VSi2 in Fddd, No. 70; r²SCAN; V/N: 12.5 A^3/atom; vs measured: VSi2 (P6422): volume 12.82 Å³/atom (diffraction)
CaAu in Pnma; r²SCAN; bandwidth of hyperbolic dispersion: 0.00 eV; metric chroma (C*): 17; color coordinate L*: 77; a* (redness/greenness): 8; colour coordinate b*: 15; minimum ħω_p over polarizations: 3.47 eV
MgAs2O6 in P-31m, No. 162; r²SCAN (remark: without LO-TO splitting); maximum zone-center phonon frequency (no LO-TO splitting): 753 cm-1
Y2WO6 in C2/c, No. 15; r²SCAN+rVV10; theoretical density: 6.73 g/cm³; energy above the convex hull of competing phases: 16 meV atom⁻¹; cohesive energy of the solid: 7.16 eV/atom; vs measured: Y2WO6 (P21/m): density 6630 kg/m³, or 6.63 g/cm³
matlockite (PbClF) in P4/nmm, No. 129; the Bethe-Salpeter equation (on r²SCAN's bands); lowest singlet exciton binding energy from the Bethe–Salpeter equation: 0.283 eV
BiAlO4 in I41md, No. 109; HSE; computed band-gap energy: 1.32 eV
ScIrBi in F-43m, No. 216; GGA-PBEsol; square-wire resistivity ρ (w = 8 nm, T = 300 K): 44.5 μΩ-cm
Y3InN in Pm-3m, No. 221; phonons alone in r²SCAN, at 300 K; r2SCAN electron mean free path at 300 K: 9.6 nm
aurostibite (AuSb2); r²SCAN; V/N: 25.4 A^3/atom; vs measured: volume 24.60 Å³/atom (diffraction)
RuAsP in Pmn21, No. 31; r²SCAN+rVV10; magnetization M: 0.00 Bohr magnetons per atom
RbZr2F9 in Pnma, No. 62; r²SCAN; high-frequency dielectric constant ε∞: 2.72; lowest zone-center optical phonon frequency: 78 cm-1; max. Gamma-point phonon frequency (incl. LO/TO splitting): 569 cm-1; lowest polar transverse optical phonon frequency ωTO: 89 cm-1; static birefringence Δn(0): 0.78
PbMgSe2 in Pmn21; LDA; theoretical density: 6.76 g/cm³
SrZn2N2 in P-3m1, No. 164; HSE; magnetization M: 0.00 Bohr magnetons per atom
Ba2Y6Mg7 in I4/mmm, No. 139; r²SCAN; computed band-gap energy: 0.00 eV
TmNiPdSn in F-43m, No. 216; a learned potential, quasi-harmonic to first order, on a structure that the potential relaxed and DFT didn't; direction-averaged linear CTE at 300 K (MLIP): 19.3 10⁻⁶/K; Grüneisen γ (300 K, ML potential): 3.13; thermal pressure coefficient αK_T at 300 K (MLIP): 7.26 MPa/K; linear thermal expansion coefficient along the a axis at 300 K from a machine-learning potential: 19.3 10⁻⁶/K; αb (300 K, MLIP): 19.3 10⁻⁶/K; αc (300 K, MLIP): 19.3 10⁻⁶/K
BaPt2Cd2 in I4/mmm, No. 139; r²SCAN; formation energy: -0.65 eV/atom